Al3PAs2 in Imm2 by DFT-PBE => softest optical mode frequency at q = 0 (negative if unstable) 95.96 cm⁻¹, one-third of the trace of the high-frequency dielectric tensor 9.057
MoN(11-20) slab in P6₃/mmc, film 7.0 angstroms in thickness by DFT (LDA) => work function φ 4.53 eV; vs measured: MoN (phase not stated): work function 5.33 eV (capacitor top electrode material)
Cu2Sb-type MnAlGe by DFT (LDA) => DOS within ~0.2 eV of E_F 0.636 states/eV per atom, electron spin polarization in an energy window around E_F -58.18 %, largest atomic spin magnetic moment 1.676 Bohr magnetons; vs measured: ordered moment 1.4 μB (powder, for Mn, neutron diffraction)
TaNb₂N₃ in Amm2, S_N (next to 2 Nb and 4 Ta), x_S = 6.67% by DFT (LDA) => DOS within ~0.4 eV of E_F 0.098 states/eV per atom
GaAlBi2 in P3m1 by optB88-vdW => C44 16.69 GPa
Cd8TeS3Se4 in R3m by Stillinger-Weber (force field) => Debye temperature from elastic constants 267.4 K
HgZnS₂(10-10) slab in P6₃mc, film 3.4 angstroms in thickness by hybrid DFT (HSE06) => valence band maximum below the vacuum level 6.02 eV
CoSi2, (111) film, about 9 Å thick, with V for the outermost Si by DFT-PBE => work function φ 3.29 eV
BaHfCCl in R3m, Sr substituting for Ba, 25% Sr by DFT-PBE => DOS within ~0.4 eV of E_F 0.381 states/eV per atom
tetrataenite (NiFe), (110) surface, film 10.5 angstroms in thickness by DFT (r2SCAN) => DOS within ~0.2 eV of E_F 0.741 states/eV per atom, electron spin polarization in an energy window around E_F -66.34 %, largest atomic spin magnetic moment 3.133 Bohr magnetons
pyrite-type PdSe₂, V_Pd⁰, periodic cell with 24 atoms by optB86b-vdW => DOS within ~0.4 eV of E_F 0.576 states/eV per atom
rock-salt HfN(001) slab in Fm-3m, film 4.5 angstroms in thickness by DFT-PBEsol => work function φ 2.66 eV; vs measured: HfN (Fm-3m): work function 3.7 eV
CoNiSi₄(11-20) slab in R-3m, film 3.8 angstroms in thickness by DFT-PBEsol => work function φ 4.71 eV
WMoS₄ in R3m, V_W⁰, 24-atom supercell, referenced to the pure elements by PET-MAD-S 1.6+D3(BJ) (machine-learned potential) => E_f 5.68 eV
Li₂MgMn₃O₈ in R-3m, V_O⁰ (next to 1 Li and 3 Mn), periodic cell with 28 atoms by DFT-PBEsol => net spin magnetisation per cell 18 Bohr magnetons, largest atomic spin magnetic moment 2.779 Bohr magnetons
TaNbN₂ in P-6m2, V_N⁰, 48-atom supercell, referenced to the pure elements by PET-MAD-S 1.6 (machine-learned potential) => E_f 1.60 eV
LiAlS₂ in R3m by PBE+D3(BJ) => average electron effective mass 0.27 m_e
LaCuOSe(100) slab in P4/nmm, film 6.0 angstroms in thickness by HSE03 => valence band maximum below the vacuum level 3.82 eV
rutile-type WO₂ by WC => DOS within ~0.2 eV of E_F 0.291 states/eV per atom
MoSeS in Pm, two-dimensional crystal, N = 2 layers by PBE+D3(BJ) (remark: doubtful) => valence band maximum below the vacuum level 5.11 eV
TiN, In_Ti, 1 out of 16 by DFT (r2SCAN) => DOS within ~0.4 eV of E_F 0.372 states/eV per atom
Li3NbS4 in P-43m, As substituting for S, 25% As by rSCAN => net spin magnetisation per cell 1 Bohr magnetons, largest atomic spin magnetic moment 0.263 Bohr magnetons
Co2Pd in Immm, neutral Pd vacancy, 27-atom cell by DFT-PBEsol => average nearest-neighbor outward relaxation at the defect site -0.065 angstrom, maximum host-atom displacement 0.259 angstrom
Nb₃Cl₈ in P-3m1, V_Cl⁰ (site 4 of 4), in the chlorine-rich limit, using a cell of 44 atoms by MACE-MPA-0 (machine-learned potential) (remark: doubtful: it includes the strain energy of another functional's geometry) => E_f 3.29 eV